DFT results

Compound & Symmetry & System & Theory & Result & lab value \\
\hline
lautite (AsCuS) & - & - & r2SCAN & density of states within about 0.4 eV of the Fermi energy 0.079 states/eV per atom & - \\
C$_3$Mo$_2$SiZr$_2$ & P6$_3$mc & - & PBE & density of states within about 0.4 eV of the Fermi energy 0.374 states/eV per atom & - \\
Al$_6$As$_3$P$_2$Sb & P31m & - & PET-MAD-S 1.6 (machine-learned potential) & atomic volume 23.1 A^3/atom & - \\
Bi$_2$GeSb$_2$Te$_7$ & P3m1 & bromine-for-tellurium substitution (site 5 of 7), 1 in 21 & rev-vdW-DF2 & lattice parameter a 4.384 Å; c-axis lattice parameter 23.44 Å; ⟨d⟩ from the doped site to its 6 NNs 3.231 Å; change in cell volume per atom 0.622 % & - \\
PbSSeSn & R3m & neutral sulfur-on-tin antisite, 28-atom cell & PBEsol & mean radial shift ⟨Δr⟩ of the defect's first neighbours (negative if inward) 0.209 Å; maximum change in position of a host atom 0.718 Å & - \\
B$_2$FeNi & P2$_1$/m & (010)-oriented surface, 6.0 Å film & rev-vdW-DF2 & WF 5.57 eV & - \\
marcasite-type ruthenium diphosphide & - & (100)-oriented surface, 10.2 Å film & PBE+D2 & WF 4.94 eV & - \\
wurtzite CdTe & P63mc & (10-10) surface, 15.9 Å film & r2SCAN & computed direct gap E$_g$,dir 1.612 eV & CdTe (P63mc): band gap 1.47 eV (film, UV-Vis absorption) \\
GeO$_8$Si$_2$Sn & Cmm2 & - & PBE+D3(BJ) & computed widest DOS gap near the Fermi level E$_F$ 2.385 eV; computed energy separation between the highest filled and lowest empty states 2.385 eV & - \\
3R-tantalum disulfide & R3m & - & rev-vdW-DF2 & atomic volume 19.3 A^3/atom & TaS2 (Fmm2): volume 35.06 Å³/atom (diffraction) \\
C$_2$GeSi$_3$ & I$\bar{4}$m2 & nitrogen-for-carbon substitution, 1 in 10 & PBEsol & c-axis lattice parameter 14.71 Å; ⟨d⟩ from the doped site to its 4 NNs 1.943 Å; change in cell volume per atom -0.149 % & - \\
AgAsIP & Pmm2 & (110)-oriented surface, 5.5 Å film & r2SCAN & computed E$_{gap}$ 0.55 eV & - \\